Crystal, Symmetry, Case, Method, Remark, Result, measured
Na2VNbO6, Fm-3m, -, PBEsol, without LO-TO splitting, highest phonon wavenumber at q = 0 (without LO–TO splitting) 917 1/cm, -
Ba4Te3Se, Pm-3m, -, HSE06, -, theoretical band gap E_g 2.11 eV, -
TaW4GeSi9, I4mm, "+1% biaxial strain in (001), no Poisson relaxation", PBE, -, avg. NN distance r_NN 2.630 angstrom; d_min(Ta–first shell) 2.689 angstrom; maximum first-shell bond length around tantalum 2.705 angstrom, -
1T-palladium disulfide, -, -, LDA, -, theoretical band gap E_g 0.00 eV, PdS2 (Pbca): band gap 0.7 eV
MgZn3S4, Pm, -, r2SCAN, -, theoretical band gap E_g 2.96 eV, "Zn0.75Mg0.25S (alloy, P63mc): band gap 3.95 eV (film, 300 K, optical transmission)"
Te3MoO12, Pmm2, -, r2SCAN, -, average DOS within approximately ±0.4 eV of the Fermi level 0.066 states/eV per atom, -
NiPdGe2, Pmn21, -3% isotropic strain within the (001) plane, LDA, -, volume per atom 14.0 Å3/atom, -
La2Tl, P63/mmc, -, PET-OMAD-S (machine-learned potential), -, volume per atom 31.0 Å3/atom, -
ZrSi2N4, Pm, -2.4% uniaxial strain along [010], LDA, doubtful, directionally averaged hole effective mass (harmonic mean) 1.386 m_e, -
hcp cadmium, -, +1% isotropic strain within the (0001) plane, PBE, doubtful, average DOS within approximately ±0.2 eV of the Fermi level 0.294 states/eV per atom; strain-induced change in total energy 1.497 meV per atom, -
wurtzite indium arsenide, P63mc, -, PET-OMAD-S (machine-learned potential), -, volume per atom 28.3 Å3/atom, InAs (F-43m): volume 27.79 Å³/atom (diffraction)
BaLaBi2Sb2, Cm, -, PBE, -, crystal density 7.203 g/cm^3; avg. NN distance r_NN 3.201 angstrom; cell parameter a 10.40 angstrom; lattice parameter b 4.350 angstrom; c-axis lattice parameter 9.889 angstrom; lattice parameter β (conventional cell) 104.9 degrees, -
TaSTe, R3m, -, PBE+D3(BJ), -, volume per atom 21.9 Å3/atom, -
mercury telluride, P3221, -, MACE-MPA-0 (machine-learned potential), -, volume per atom 33.4 Å3/atom, HgTe (F-43m): volume 33.85 Å³/atom (diffraction)
ferroelectric lithium niobate, -, relaxed from the Cc phase, SevenNet-l3i5 (machine-learned potential), -, formation enthalpy -2.48 eV atom⁻¹, "formation enthalpy -1365.2 kJ/mol (hexagonal, 298 K)"
aluminum niobate, Cmmm, -1% isotropic strain within the (001) plane, GW (G0W0 from PBEsol), -, theoretical band gap E_g 3.06 eV, -
Cd3In2SiO8, Cm, -, PBE, -, cell parameter a 18.16 angstrom; lattice parameter b 3.352 angstrom; c-axis lattice parameter 6.370 angstrom; crystal density 6.239 g/cm^3; avg. NN distance r_NN 2.019 angstrom; lattice parameter β (conventional cell) 96.85 degrees, -
gold(I) bromide, -, "two-dimensional structure, +2% equibiaxial in-plane strain", r2SCAN, -, strain-induced change in total energy 1.791 meV per atom; average in-plane stress (tensile positive) 0.329 N/m, -
MnBr2, C2/m, +3% shear strain between [010] and [001], LDA, -, magnetic moment 0.00 Bohr magnetons per atom, -
In2Ga3N5, C2, uniaxially strained by -3% along [010], PBEsol, -, directionally averaged hole effective mass (harmonic mean) 0.183 m_e; strain-induced change in total energy 4.512 meV per atom, -
tantalum pentoxide, Pmm2, +2% isotropic strain within the (100) plane, PBE, -, directionally averaged hole effective mass (harmonic mean) 1.975 m_e; strain-induced change in total energy 13.32 meV per atom; mean in-plane normal stress in the tension-positive convention 7.940 GPa, -
Hf4TiCN4, R3m, -, PBE, -, volume per atom 11.4 Å3/atom, -
NaCaI3, Pnma, -, PBE0@PBE, -, theoretical band gap E_g 5.42 eV, -
In3AlP3As, Amm2, -, LDA, -, formation enthalpy -0.11 eV atom⁻¹, -